Volume: theory against experiment

C6H6CuN5 (Pmmn). Calculations give 11.47 Å³/atom with r²SCAN+rVV10. In the lab it is 12.19 Å³/atom (100 K, diffraction).

NdN (Fm-3m). Calculations give 16.65 Å³/atom with PBEsol, 17.21 Å³/atom with PBE, 17.14 Å³/atom with r2SCAN, 18.24 Å³/atom with vdW-DF2, 17.04 Å³/atom with PBE0, 17.51 Å³/atom with revPBE, 17.02 Å³/atom with HSE06 and 16.32 Å³/atom with LDA. Measurements give 17.08 Å³/atom (diffraction), 17.18 Å³/atom (diffraction), 16.90 Å³/atom (diffraction) and 16.87 Å³/atom (diffraction).

BaNb3O6 (R3m). Calculations give 12.99 Å³/atom with PET-OMat-S (machine-learned potential), 12.83 Å³/atom with PBE, 12.42 Å³/atom with r2SCAN and 12.15 Å³/atom with PBEsol. Measurements give 13.19 Å³/atom (diffraction).

alpha-BeH2 (Ibam). Calculations give 7.32 Å³/atom with PBEsol, 7.89 Å³/atom with PBE, 7.89 Å³/atom with PET-OMATPES (a learned potential that was trained on r²SCAN), at its own relaxed structure and not DFT's, 7.18 Å³/atom with HSE06+D3, 7.79 Å³/atom with r2SCAN, 7.77 Å³/atom with PBE0, 7.72 Å³/atom with SCAN and 6.98 Å³/atom with LDA. Measurements give 8.09 Å³/atom (diffraction).

WSe2 (P63/mmc). Calculations give 24.28 Å³/atom with PBE and 18.93 Å³/atom with HSE06+D3. In the lab it is 20.15 Å³/atom (diffraction) and 20.26 Å³/atom (diffraction).

orthorhombic perovskite TbRhO3. Calculations give 11.35 Å³/atom with r²SCAN+rVV10, 11.47 Å³/atom with r²SCAN+U and 11.47 Å³/atom with r2SCAN. In the lab it is 11.51 Å³/atom (294 K, diffraction).

K3Co(NO2)6 (Fm-3). Calculations give 12.95 Å³/atom with r²SCAN+U. In the lab it is 13.01 Å³/atom (diffraction).

C6H8N10S2Zn (P-1). Calculations give 11.43 Å³/atom with r²SCAN+rVV10. In the lab it is 12.25 Å³/atom (295 K, diffraction).

C9H6S2 (P-1). Calculations give 11.16 Å³/atom with r²SCAN+rVV10. Experiment gives 11.48 Å³/atom (90 K, diffraction).

low-temperature 2H-BaMnO3. Calculations give 13.65 Å³/atom with PBEsol, 14.61 Å³/atom with MACE-MPA-0 (machine-learned potential), 13.79 Å³/atom with r²SCAN+U, 13.62 Å³/atom with r2SCAN and 13.81 Å³/atom with HSE06. In the lab it is 13.46 Å³/atom (diffraction).

Li2TeO4 (P4122). Calculations give 10.67 Å³/atom with r²SCAN+D4, 10.9 Å³/atom with PBEsol, 10.71 Å³/atom with r²SCANh, 10.76 Å³/atom with SCAN, 10.66 Å³/atom with r²SCAN+rVV10, 10.87 Å³/atom with MACE-MPA-0+D3(BJ) (machine-learned potential), 10.81 Å³/atom with r2SCAN and 10.82 Å³/atom with HSE06. Experiment gives 10.82 Å³/atom (diffraction).

Ba8W3Re2O24 (R-3m). Calculations give 14.71 Å³/atom with r2SCAN. In the lab it is 14.64 Å³/atom (diffraction).

C5H18N2O21Se6V3 (P1). Calculations give 10.58 Å³/atom with r²SCAN+U+rVV10. Experiment gives 10.77 Å³/atom (100 K, diffraction).

Li(N2H4)(BH4) (Cc). Calculations give 7.73 Å³/atom with r²SCAN+rVV10. Experiment gives 8.55 Å³/atom (298 K, diffraction).

nepheline (KNa3Al4Si4O16). Calculations give 12.62 Å³/atom with r²SCAN+rVV10 and 12.86 Å³/atom with r2SCAN. Experiment gives 13.02 Å³/atom (diffraction).

C10H8O5 (P-1). Calculations give 9.67 Å³/atom with r²SCAN+rVV10. In the lab it is 10.29 Å³/atom (150 K, diffraction).